Relaxed structures from a DFT study of N on O's site in In2O3 (Ia-3)

They can include metastable forms and reference structures, such as a clean host or a free molecule. Learned potentials proposed many of the starting structures, and made any amorphous part.

A periodic cell (In64NO95, charge +5), relaxed in r2SCAN with forces of up to 0.28 eV/Å left:
160
Lattice="-10.1568 -10.1568 0 -10.1568 0 -10.1568 0 -10.1568 -10.1568" pbc="T T T"
In -15.225 -15.228 -20.303
O -11.561 -11.481 -19.346
O -14.267 -13.81 -18.95
O -16.541 -16.22 -18.906
In -13.021 -15.229 -17.756
In -12.406 -10.197 -17.826
In -10.254 -7.663 -17.511
In -15.216 -12.669 -17.426
O -16.059 -18.984 -16.655
O -16.566 -14.261 -16.654
O -14.27 -16.66 -16.572
O -11.167 -11.603 -16.612
O -13.899 -11.108 -16.643
O -8.759 -8.991 -16.517
O -13.802 -13.881 -16.205
O -11.548 -8.825 -16.204
In -17.424 -18.15 -15.375
In -10.181 -10.267 -15.364
In -12.687 -17.44 -15.237
In -15.183 -15.201 -15.232
In -10.15 -15.217 -15.231
In -17.75 -13.015 -15.215
In -12.72 -12.355 -15.218
O -9.154 -6.707 -15.113
O -16.669 -16.545 -14.358
O -13.859 -18.97 -14.263
O -11.572 -13.863 -14.251
O -8.731 -11.333 -14.272
O -13.829 -8.841 -14.272
N -9.809 -7.413 -14.3
O -11.119 -16.639 -13.888
O -19.06 -14.279 -13.869
O -16.229 -13.821 -13.896
O -14.269 -11.589 -13.894
O -10.898 -6.849 -13.913
O -13.889 -16.202 -13.807
O -8.8 -14.193 -13.785
O -11.467 -11.064 -13.831
O -6.518 -9.159 -13.81
In -15.205 -17.741 -13.019
In -10.182 -12.683 -13.018
In -17.465 -15.201 -12.72
In -12.348 -15.225 -12.692
In -13.052 -10.171 -12.701
In -2.874 -10.146 -12.68
In -7.861 -10.271 -12.64
In -12.454 -4.973 -12.594
In -10.149 -17.762 -12.353
In -15.245 -12.694 -12.352
In -5.071 -12.689 -12.33
In -10.195 -7.609 -11.832
O -11.502 -19.322 -11.588
O -13.906 -14.263 -11.596
O -16.569 -11.116 -11.582
O -6.36 -11.142 -11.551
O -11.484 -9.221 -11.554
O -6.089 -6.47 -11.555
O -8.853 -6.011 -11.575
O -8.797 -16.196 -11.499
O -11.137 -13.791 -11.47
O -19.326 -11.564 -11.463
O -9.161 -11.59 -11.5
O -14.244 -8.735 -11.504
O -4.131 -8.722 -11.494
O -11.144 -3.624 -11.47
O -8.65 -8.848 -11.242
O -11.564 -16.564 -11.108
O -16.693 -13.889 -11.144
O -6.506 -13.896 -11.1
O -13.798 -11.494 -11.134
O -3.638 -11.475 -11.11
O -11.676 -6.347 -11.127
In -7.583 -17.448 -10.159
In -15.244 -15.208 -10.181
In -12.713 -13.043 -10.162
In -15.225 -10.173 -10.164
In -2.566 -7.938 -10.188
In -10.178 -15.235 -10.148
In -17.76 -12.331 -10.149
In -7.577 -12.339 -10.143
In -10.158 -10.232 -10.133
In -5.056 -10.148 -10.129
In -12.747 -7.986 -10.121
In -7.566 -7.236 -10.148
In -10.147 -4.984 -10.104
In -12.717 -2.84 -10.101
O -8.765 -13.852 -9.261
O -11.597 -11.512 -9.169
O -16.632 -8.808 -9.178
O -6.528 -8.813 -9.209
O -13.781 -6.403 -9.187
O -3.667 -6.405 -9.202
O -8.707 -3.698 -9.154
O -11.088 -8.721 -8.866
O -9.189 -6.496 -8.863
O -14.264 -13.799 -8.826
O -16.2 -11.589 -8.816
O -6.043 -11.563 -8.8
O -1.01 -8.736 -8.842
O -11.479 -14.296 -8.684
O -8.805 -11.13 -8.733
O -13.876 -9.216 -8.732
O -3.748 -9.155 -8.725
O -6.414 -6.015 -8.746
O -11.497 -4.077 -8.707
O -8.835 -0.902 -8.669
O -9.107 -16.602 -8.575
In -10.17 -12.677 -7.991
In -15.163 -7.615 -7.998
In -5.112 -7.607 -7.988
In -10.136 -2.53 -7.956
In -7.819 -15.042 -7.814
In -17.398 -10.173 -7.642
In -12.338 -10.166 -7.606
In -7.279 -10.134 -7.607
In -7.942 -5.059 -7.598
In -2.91 -5.065 -7.648
In -10.145 -7.611 -7.281
In -5.075 -2.549 -7.282
O -9.112 -13.867 -6.508
O -13.883 -11.153 -6.514
O -8.817 -9.171 -6.498
O -4.134 -6.467 -6.465
O -11.484 -6.055 -6.499
O -6.396 -4.09 -6.489
O -11.091 -11.643 -6.385
O -6.039 -8.716 -6.421
O -1.299 -6.077 -6.393
O -9.172 -3.615 -6.389
O -6.514 -11.499 -6.054
O -11.588 -8.838 -6.061
O -8.715 -6.393 -6.056
O -3.609 -3.752 -6.039
O -6.519 -1.319 -6.027
In -10.346 -14.873 -5.215
In -2.713 -7.372 -5.221
In -12.718 -12.317 -5.07
In -5.118 -10.17 -5.068
In -10.142 -10.148 -5.07
In -7.605 -7.932 -5.075
In -5.057 -5.041 -5.059
In -7.602 -2.87 -5.066
In -5.031 -0.062 -5.067
O -8.734 -11.51 -4.086
O -6.44 -6.395 -4.096
O -1.526 -3.745 -4.014
O -11.499 -11.133 -3.652
O -9.175 -8.721 -3.73
O -3.558 -6.093 -3.688
O -6.03 -3.637 -3.72
O -4.105 -1.423 -3.711
O -6.418 -9.167 -3.65
In -5.074 -7.622 -2.868
In -10.157 -12.645 -2.826
In -7.949 -10.133 -2.529
In -7.272 -5.061 -2.515
O -3.784 -4.062 -1.377
O -6.02 -6.493 -1.341
O -8.737 -8.796 -0.946
In -10.161 -10.145 -0.016

A periodic cell (In32NO47, charge +5), relaxed in HSE06 with forces of up to 0.23 eV/Å left:
80
Lattice="0 0 -10.1568 0 10.1568 0 10.1568 0 0" pbc="T T T"
In 5.097 5.084 -10.155
In 7.592 2.204 -10.103
In 0.014 5.035 -10.144
In 2.601 7.907 -10.119
In 0.005 10.154 -10.115
O 3.638 1.366 -9.281
O 8.751 8.754 -9.263
O 6.506 3.737 -9.169
O 1.44 6.409 -9.164
O 6.401 0.956 -8.757
O 1.017 3.632 -8.85
O 3.756 4.109 -8.753
O 6.067 6.494 -8.815
O 4.095 8.741 -8.814
O 8.812 5.958 -8.737
O 9.157 1.351 -8.597
O 1.262 9.246 -8.482
In 10.091 7.493 -8.081
In 5.109 2.589 -8.003
In 7.857 9.987 -7.772
In 3.002 0.089 -7.73
In 2.275 5.116 -7.661
In 7.281 5.043 -7.619
In 0.095 2.607 -7.302
In 5.076 7.588 -7.322
O 4.191 1.428 -6.498
O 3.774 6.083 -6.504
O 9.111 8.724 -6.514
O 6.346 9.166 -6.517
O 1.397 1.087 -6.411
O 6.065 3.671 -6.403
O 8.839 3.979 -6.436
O 0.964 6.75 -6.333
O 1.471 3.845 -6.084
O 6.548 6.407 -6.071
O 3.434 8.916 -6.004
In 0.843 9.314 -5.932
O 8.885 1.132 -5.367
In 2.746 2.354 -5.265
In 5.042 0.011 -5.076
In 0.024 5.148 -5.083
In 5.143 5.12 -5.073
In 7.583 7.953 -5.143
In 7.548 3.027 -4.984
In 2.682 7.176 -5.002
N 9.29 0.748 -4.254
O 6.417 1.415 -4.111
O 3.718 3.791 -4.128
O 8.828 6.63 -4.054
O 1.391 8.802 -4.005
O 8.888 9.774 -3.91
O 3.526 1.041 -3.737
O 9.253 3.708 -3.703
O 1.427 6.008 -3.658
O 4.207 6.516 -3.713
O 6.18 8.807 -3.729
O 6.455 4.191 -3.605
In 5.053 2.598 -2.876
In 0.187 7.474 -2.753
In 2.929 5.073 -2.5
In 7.988 5.134 -2.5
In 2.279 10.064 -2.481
In 7.121 0.097 -2.427
In 5.142 7.61 -2.178
In 10.039 2.608 -2.092
O 4.106 3.68 -1.351
O 1.332 4.1 -1.43
O 6.448 6.065 -1.408
O 3.792 9.157 -1.429
O 8.76 0.952 -1.339
O 5.983 1.485 -1.321
O 9.23 6.474 -1.309
O 1.35 1.339 -1.199
O 1.029 8.712 -1.238
O 3.684 6.419 -0.968
O 6.503 8.83 -0.953
O 8.694 3.739 -0.918
In 2.552 2.901 -0.063
In 5.07 0.006 -0.016
In 7.596 7.236 -0.013

A periodic cell (In32NO47, charge +4, net moment 1 μB), relaxed in HSE06 with forces of up to 0.30 eV/Å left:
80
Lattice="0 0 -10.1568 0 10.1568 0 10.1568 0 0" pbc="T T T"
In 7.598 2.204 -10.104
In 0.013 5.053 -10.115
In 5.095 5.097 -10.133
In 7.608 7.258 -10.147
In 2.597 7.932 -10.108
In 0.001 10.148 -10.137
O 3.649 1.356 -9.263
O 6.512 3.744 -9.161
O 1.454 6.409 -9.172
O 8.758 8.775 -9.226
O 1.006 3.634 -8.827
O 6.078 6.499 -8.798
O 4.139 8.734 -8.808
O 6.424 0.965 -8.739
O 3.751 4.108 -8.736
O 8.83 6 -8.712
O 1.333 9.224 -8.665
O 9.174 1.365 -8.633
In 5.114 2.583 -7.996
In 0.004 7.533 -8.042
In 2.987 0.037 -7.719
In 7.901 10.033 -7.713
In 2.253 5.107 -7.636
In 7.294 5.06 -7.604
In 0.056 2.602 -7.284
In 5.095 7.596 -7.292
O 1.442 1.086 -6.5
O 4.202 1.41 -6.497
O 3.792 6.061 -6.504
O 9.185 8.691 -6.502
O 6.397 9.169 -6.506
O 6.065 3.675 -6.399
O 8.834 4.01 -6.433
O 0.994 6.57 -6.379
O 1.462 3.783 -6.059
O 6.562 6.419 -6.046
O 3.536 8.874 -6.018
In 0.654 9.586 -5.652
O 8.683 1.192 -5.613
In 2.775 2.357 -5.276
In 0.02 5.115 -5.078
In 5.154 5.127 -5.058
In 2.653 7.18 -5.052
In 7.59 7.978 -5.107
In 5.043 10.148 -5.072
In 7.546 2.967 -4.993
N 9.316 0.656 -4.542
O 6.333 1.417 -4.087
O 3.73 3.79 -4.113
O 8.824 6.617 -4.043
O 1.442 8.76 -3.985
O 8.664 9.783 -3.991
O 3.471 1.035 -3.745
O 9.257 3.678 -3.695
O 1.417 5.997 -3.66
O 4.174 6.514 -3.713
O 6.109 8.778 -3.724
O 6.472 4.176 -3.606
In 5.049 2.603 -2.852
In 0.176 7.455 -2.753
In 7.146 0.105 -2.477
In 2.928 5.085 -2.495
In 7.981 5.128 -2.491
In 2.288 10.063 -2.453
In 5.136 7.61 -2.176
In 10.051 2.624 -2.072
O 8.784 0.971 -1.356
O 1.338 4.116 -1.404
O 6.446 6.069 -1.393
O 3.801 9.164 -1.403
O 6.006 1.48 -1.314
O 4.104 3.687 -1.333
O 9.22 6.472 -1.298
O 1.015 8.712 -1.286
O 1.367 1.354 -1.195
O 3.684 6.43 -0.957
O 6.53 8.839 -0.968
O 8.698 3.752 -0.903
In 5.103 0.003 0
In 2.553 2.899 -0.034

A periodic cell (In32NO47, charge +5), relaxed in DD-RSH-CAM with forces of up to 0.18 eV/Å left:
80
Lattice="0 0 -10.1568 0 10.1568 0 10.1568 0 0" pbc="T T T"
In 5.1 5.083 -10.155
In 7.585 2.204 -10.103
In 0.016 5.039 -10.134
In 2.607 7.901 -10.119
In 10.156 10.143 -10.122
O 3.639 1.363 -9.27
O 8.752 8.747 -9.264
O 6.502 3.733 -9.165
O 1.442 6.411 -9.16
O 6.407 0.952 -8.768
O 1.026 3.639 -8.843
O 3.758 4.104 -8.756
O 6.073 6.487 -8.815
O 4.095 8.74 -8.813
O 8.814 5.969 -8.735
O 9.162 1.342 -8.591
O 1.265 9.24 -8.49
In 10.103 7.498 -8.079
In 5.116 2.586 -8.005
In 7.856 9.98 -7.783
In 3.003 0.076 -7.725
In 2.28 5.115 -7.664
In 7.283 5.045 -7.622
In 0.099 2.611 -7.306
In 5.079 7.583 -7.326
O 4.193 1.426 -6.504
O 3.774 6.084 -6.502
O 9.117 8.726 -6.518
O 6.354 9.159 -6.521
O 1.405 1.084 -6.417
O 6.07 3.683 -6.407
O 8.845 3.98 -6.425
O 0.968 6.738 -6.332
O 1.478 3.837 -6.09
O 6.542 6.41 -6.076
O 3.444 8.912 -6.006
In 0.828 9.331 -5.914
O 8.862 1.154 -5.373
In 2.758 2.353 -5.27
In 5.047 0.014 -5.082
In 0.034 5.14 -5.077
In 5.143 5.126 -5.071
In 7.58 7.949 -5.149
In 7.543 3.042 -4.982
In 2.677 7.174 -5.013
N 9.244 0.766 -4.273
O 6.403 1.426 -4.104
O 3.733 3.784 -4.131
O 8.839 6.64 -4.057
O 1.386 8.794 -4.006
O 8.847 9.81 -3.939
O 3.515 1.033 -3.746
O 9.246 3.72 -3.683
O 1.435 6.003 -3.658
O 4.196 6.516 -3.713
O 6.179 8.813 -3.731
O 6.458 4.198 -3.611
In 5.053 2.602 -2.872
In 0.197 7.457 -2.748
In 2.934 5.068 -2.501
In 7.985 5.135 -2.495
In 2.281 10.06 -2.476
In 7.11 0.098 -2.423
In 5.143 7.606 -2.179
In 10.041 2.619 -2.07
O 4.106 3.685 -1.354
O 1.34 4.099 -1.412
O 6.452 6.068 -1.401
O 3.789 9.15 -1.422
O 8.75 0.96 -1.33
O 5.978 1.477 -1.324
O 9.232 6.46 -1.312
O 1.34 1.333 -1.198
O 1.037 8.705 -1.243
O 3.692 6.417 -0.972
O 6.493 8.826 -0.958
O 8.7 3.738 -0.905
In 2.561 2.904 -0.059
In 5.066 0.005 -0.015
In 7.599 7.235 -0.015

A periodic cell (In32NO47, charge +4, net moment 1 μB), relaxed in DD-RSH-CAM with forces of up to 0.26 eV/Å left:
80
Lattice="0 0 -10.1568 0 10.1568 0 10.1568 0 0" pbc="T T T"
In 5.101 0.002 -10.152
In 7.594 2.203 -10.102
In 0.016 5.059 -10.106
In 5.098 5.099 -10.13
In 7.612 7.258 -10.147
In 2.601 7.93 -10.106
In 10.155 10.138 -10.144
O 3.651 1.357 -9.255
O 6.507 3.741 -9.158
O 1.453 6.413 -9.168
O 8.762 8.771 -9.226
O 1.015 3.643 -8.822
O 6.084 6.494 -8.796
O 4.139 8.737 -8.804
O 6.43 0.964 -8.749
O 3.752 4.105 -8.74
O 8.831 6.008 -8.71
O 1.346 9.216 -8.691
O 9.181 1.357 -8.627
In 5.119 2.58 -7.998
In 0.013 7.537 -8.038
In 2.987 0.027 -7.713
In 7.901 10.029 -7.721
In 2.257 5.108 -7.636
In 7.295 5.062 -7.605
In 0.065 2.606 -7.292
In 5.098 7.597 -7.292
O 1.445 1.075 -6.499
O 4.203 1.407 -6.503
O 3.792 6.063 -6.5
O 9.199 8.697 -6.507
O 6.411 9.163 -6.508
O 6.068 3.688 -6.404
O 8.839 4.008 -6.426
O 1.004 6.547 -6.385
O 1.469 3.77 -6.064
O 6.556 6.422 -6.048
O 3.566 8.861 -6.025
O 8.643 1.205 -5.627
In 0.624 9.616 -5.616
In 2.788 2.356 -5.282
In 0.029 5.105 -5.076
In 5.152 5.131 -5.058
In 2.652 7.18 -5.06
In 7.586 7.975 -5.112
In 5.051 10.149 -5.08
In 7.536 2.98 -4.995
N 9.256 0.659 -4.574
O 6.316 1.427 -4.079
O 3.745 3.783 -4.114
O 8.836 6.628 -4.044
O 1.439 8.753 -3.99
O 8.597 9.814 -4.03
O 3.454 1.024 -3.757
O 9.253 3.689 -3.676
O 1.426 5.99 -3.663
O 4.167 6.511 -3.71
O 6.104 8.78 -3.723
O 6.478 4.184 -3.612
In 5.05 2.61 -2.848
In 0.193 7.431 -2.746
In 7.13 0.107 -2.472
In 2.936 5.083 -2.496
In 7.982 5.128 -2.486
In 2.293 10.056 -2.446
In 5.137 7.608 -2.174
In 10.053 2.638 -2.047
O 1.347 4.116 -1.387
O 6.453 6.073 -1.385
O 3.799 9.159 -1.394
O 8.775 0.977 -1.348
O 6 1.475 -1.315
O 4.106 3.695 -1.336
O 9.223 6.458 -1.299
O 1.021 8.707 -1.296
O 1.359 1.351 -1.197
O 3.693 6.431 -0.96
O 6.521 8.836 -0.97
O 8.703 3.752 -0.889
In 2.563 2.905 -0.03
